Simulation summary

formula & symmetry & theory & remark & volume per atom [Å^3/atom] & experimental value \\
\hline
stannite Cu$_{2}$ZnGeSe$_{4}$ & - & B3LYP & - & 23.3 & volume = 21.73 Å³/atom (diffraction) \\
rhombohedral Ni$_{3}$TeO$_{6}$ & R3 & r²SCAN & - & 10.3 & volume = 10.34 Å³/atom (diffraction) \\
calcite-type MgCO$_{3}$ & - & SCAN & - & 9.2 & volume = 9.32 Å³/atom (diffraction) \\
beryllonite (sodium beryllium phosphate) & - & r²SCAN & - & 10.7 & volume = 10.74 Å³/atom (diffraction) \\
Ba2In2Se5 & Pbca & GGA-PBEsol & - & 30.1 & volume = 30.57 Å³/atom (diffraction) \\
CeCo3B2 & P6/mmm & revPBE & - & 11.2 & volume = 11.23 Å³/atom (diffraction) \\
stage-1 RbC$_{8}$ & - & DFT-LDA & - & 12.7 & - \\
alpha-Zn$_{3}$P$_{2}$ & - & HSEsol & - & 18.1 & volume = 18.59 Å³/atom (diffraction) \\
NaCl-type TmAs & - & optB86b-vdW & - & 23.1 & volume = 23.28 Å³/atom (diffraction) \\
strontianite (SrCO3) & Pnma & r²SCAN & - & 12.9 & volume = 12.95 Å³/atom (diffraction) \\
monoclinic LiSrBO$_{3}$ & P2$_{1}$/c & GGA-PBEsol & - & 11.6 & volume = 11.64 Å³/atom (diffraction) \\
chalcopyrite LiGaTe2 & I-42d & HSE & - & 29.9 & - \\
perovskite KMgF3 & Pm-3m & r2SCAN+D4 & - & 12.6 & volume = 12.67 Å³/atom (diffraction) \\
cubic Na$_{2}$Te & Fm$\bar{3}$m & OFR2 & - & 30.9 & volume = 32.42 Å³/atom (diffraction) \\
alpha-Bi$_{2}$Se$_{3}$ & - & PET-OMat (a learned potential that was trained on PBE), at its own relaxed structure and not DFT's & - & 31.9 & volume = 28.38 Å³/atom (diffraction) \\
rhombohedral Li$_{2}$BeF$_{4}$ & R$\bar{3}$ & BEEF-vdW & - & 11.5 & volume = 10.82 Å³/atom (diffraction) \\
triclinic AgBiP$_{2}$S$_{6}$ & P$\bar{1}$ & MS2 & it relaxed far from the starting structure & 23.2 & volume = 21.67 Å³/atom (293 K, diffraction) \\
CrB-type YSi & Cmcm & rev-vdW-DF2 & - & 21.4 & - \\
orthorhombic Ba$_{2}$SmInTe$_{5}$ & Cmc2$_{1}$ & rVV10 & - & 37.8 & volume = 35.76 Å³/atom (153 K, diffraction) \\
kosmochlor (NaCrSi$_{2}$O$_{6}$) & - & r2SCAN+D4 & - & 10.4 & volume = 10.46 Å³/atom (diffraction) \\
SbSBr & Pnma & r2SCAN+rVV10 & - & 26.8 & volume = 26.75 Å³/atom (diffraction) \\
monoclinic Fe$_{4}$Al$_{13}$ & - & optB86b-vdW & - & 14.2 & - \\
cubic Ni$_{3}$Si & Pm$\bar{3}$m & PBE+D3 & - & 10.4 & - \\
Nb$_{2}$SnC MAX phase & P6$_{3}$/mmc & AM05 & - & 15.5 & - \\